Calculated properties

Sr₅Sn₂As₆ in Pbam
functional: r²SCANh
volume: 29.1 Å³ per atom
experiment: volume 28.80 Å³/atom (150 K, diffraction)

Sr₃Ge₂N₂ in P2₁/m
functional: PBE
volume: 22.7 Å³ per atom
experiment: volume 22.34 Å³/atom (diffraction)

TlCrSe₂ in R3m
functional: r2SCAN
volume: 23.6 Å³ per atom

Y₂SiIBr in P3m1
functional: r2SCAN
volume: 31.8 Å³ per atom